Simulation summary

| Formula | Symmetry | Method | Theoretical band gap [eV] | experiment |
|---|---|---|---|---|
| HgTe (mercury telluride) | No. 62 | HSE06 | 0.87 | HgTe (zincblende, F-43m): band gap 0.0 eV (298 K, zero-gap, direct) |
| Ca3Mn3O8Sn | No. 166 | HSE06 | 3.41 | - |
| D03 Ta3W | No. 225 | r2SCAN | 0.00 | - |
| ordered Ba0.5Sr0.5Ag2SiS4 | No. 16 | DD-RSH-CAM with spin-orbit coupling | 2.37 | - |
| ordered Mg0.5Zn0.5Se | No. 26 | HSE06 | 2.96 | - |
| beta-bismuth tantalate | - | HSE06 | 4.27 | band gap 2.77 eV (powder, UV-visible diffuse reflectance) |
| As2Se3Y4 | No. 164 | HSE06 | 1.08 | - |
| Ge4Ni12SiTe7 | No. 160 | r2SCAN | 0.00 | - |